First-principles data

With hybrid DFT (HSE06), we obtain for cubic Sr3BaO4 (Pm-3m, #221) (at a pressure of 8 GPa) a calculated lowest direct band-gap energy E_dir of 3.624 eV. Calculations on orthorhombic HgPbS2 (Pmc2_1, #26) (in the CdHgS2 lattice) with evGW@r2SCAN yield a calculated lowest direct band-gap energy E_dir of 1.516 eV. Calculations on tetragonal Sr2OPo (P4/nmm, #129) (+3% [001]/[110] shear strain) with DFT (PBEsol) yield a calculated lowest direct band-gap energy E_dir of 1.684 eV. Calculations on trigonal B3P2Sb (P3m1, #156) (biaxial ε∥ = -0.5%, (0001) plane) with PBE0 yield a calculated lowest direct band-gap energy E_dir of 3.109 eV. With r2SCAN+SOC, we obtain for tetragonal antimony(III) oxide (P-42_1c, #114) a calculated lowest direct band-gap energy E_dir of 2.816 eV. When Sb2O3 (orthorhombic, Pccn) is measured, the optical gap is 3.3 eV. With r2SCAN+rVV10, we obtain for YSi2TaO8 (I-4) a calculated lowest direct band-gap energy E_dir of 3.973 eV. With HSE12, we obtain for orthorhombic InSc3N4 (Pmmm, #47) ((010) biaxial strain, ε∥ = +2.4%, ε⊥ = 0) a calculated lowest direct band-gap energy E_dir of 2.159 eV. Calculations on Ca2Ta2O7 (C2/m) with DFT (r2SCAN) yield a calculated lowest direct band-gap energy E_dir of 5.303 eV. With hybrid DFT (HSE06), we obtain for tetragonal TaScSr2O6 (P4/mmm, #123) a calculated lowest direct band-gap energy E_dir of 4.597 eV. Calculations on zincblende zinc sulphide (+2% [001] uniaxial strain) with hybrid DFT (HSE06) yield a calculated lowest direct band-gap energy E_dir of 3.324 eV. Experimentally, unstrained ZnS (zincblende, F-43m) has a band gap of 3.66 eV (300 K, direct). With hybrid DFT (HSE06), we obtain for tetragonal Al5P4As (I-4m2, #119) (at a pressure of 3 GPa) a calculated lowest direct band-gap energy E_dir of 2.298 eV. Calculations on monoclinic In2Li2Se3Te (C2, #5) with hybrid DFT (HSE06) yield a calculated lowest direct band-gap energy E_dir of 2.375 eV. Calculations on orthorhombic yttrium oxyorthogermanate (Cmc2_1, #36) (biaxial ε∥ = -1%, (001) plane) with hybrid DFT (HSE06) yield a calculated lowest direct band-gap energy E_dir of 4.052 eV. With DFT (r2SCAN), we obtain for rhombohedral ScAg2NaCl6 (R-3, #148) (-2% [1-100] uniaxial strain) a calculated lowest direct band-gap energy E_dir of 3.383 eV. With hybrid DFT (HSE06), we obtain for delafossite silver indium oxide (+2.4% [1-100] uniaxial strain) a calculated lowest direct band-gap energy E_dir of 2.495 eV, a strain energy per atom of 3.747 meV per atom and a uniaxial normal stress (compression negative) of 3.363 GPa. In the lab, unstrained AgInO2 (3-layer polytype, R-3m) shows a smallest direct gap of 3.0 eV (powder, diffuse reflectance). Calculations on Ag2ZnSiS2Se2 (Fmm2) with HSE12 yield a calculated lowest direct band-gap energy E_dir of 2.087 eV and a direction-averaged hole mass mh (harmonic mean) of 0.704 m_0. With DFT (r2SCAN), we obtain for monoclinic AlSc2N3 (C2/c, #15) a calculated lowest direct band-gap energy E_dir of 1.999 eV. Calculations on NbGaF6 (P312) (+1.6% biaxial strain in the (0001) plane) with WC yield a calculated lowest direct band-gap energy E_dir of 3.356 eV. With HSE06+D3(BJ), we obtain for triclinic antimony tribromide (P-1, #2) (at a pressure of 1 GPa) a calculated lowest direct band-gap energy E_dir of 3.254 eV. Calculations on monoclinic Zn2SrBa3P2Sb2 (Pm, #6) with hybrid DFT (HSE06) yield a calculated lowest direct band-gap energy E_dir of 1.103 eV, a direction-averaged hole mass mh (harmonic mean) of 0.217 m_0, a shear modulus (VRH average) of 16.65 GPa, a Young's modulus (Voigt–Reuss–Hill average) of 42.41 GPa, a νH of 0.273 and a longitudinal wave velocity of the polycrystalline aggregate of 3.383 km/s. Calculations on tetragonal ScBa2O3Cl (P4/nmm, #129) with GW (G0W0@PBEsol) yield a calculated lowest direct band-gap energy E_dir of 5.099 eV. Calculations on cubic InCu4La (F-43m, #216) with rev-vdW-DF2 (remark: doubtful: the gap is so narrow that the bands may be crossed or inverted) yield a calculated lowest direct band-gap energy E_dir of 0.563 eV. Calculations on trigonal Al3Ga2InAs6 (P3m1, #156) (biaxial ε∥ = +4.5%, (0001) plane) with DD-r2SCANH yield a calculated lowest direct band-gap energy E_dir of 0.890 eV. With ωB97X, we obtain for rhombohedral BSeF (R3m, #160) a calculated lowest direct band-gap energy E_dir of 9.873 eV. With rev-vdW-DF2, we obtain for rhombohedral GaBP2 (R3m, #160) (+3% axial strain along [1-100] at fixed cross-section) a calculated lowest direct band-gap energy E_dir of 0.920 eV. With HSE06+D3, we obtain for monoclinic BaOCl (C2/m, #12) a calculated lowest direct band-gap energy E_dir of 4.582 eV. Calculations on rhombohedral GeBi2SeTe3 (R3m, #160) (biaxial ε∥ = +3.6%, (11-20) plane) with hybrid DFT (HSE06) yield a calculated lowest direct band-gap energy E_dir of 0.310 eV. With GW (G0W0@HSE06), we obtain for rhombohedral AgCa2O6I (R3, #146) (+4.5% [1-100] uniaxial strain) a calculated lowest direct band-gap energy E_dir of 3.960 eV. Calculations on tetragonal ZnSr2Se2F2 (P-4m2, #115) with DFT (LDA) yield a calculated lowest direct band-gap energy E_dir of 2.262 eV. Calculations on trigonal Zn2CdMg3Se6 (P3m1, #156) with WC yield a calculated lowest direct band-gap energy E_dir of 1.274 eV. With QSGW, we obtain for GaAlN2 (P-4m2) (-0.8% biaxial strain in the (001) plane) (remark: doubtful: the differences between the cells may be largely numerical noise or rounding) a calculated lowest direct band-gap energy E_dir of 5.131 eV. With HISS+SOC, we obtain for ZrSnTe4 (I-4) a calculated lowest direct band-gap energy E_dir of 1.234 eV.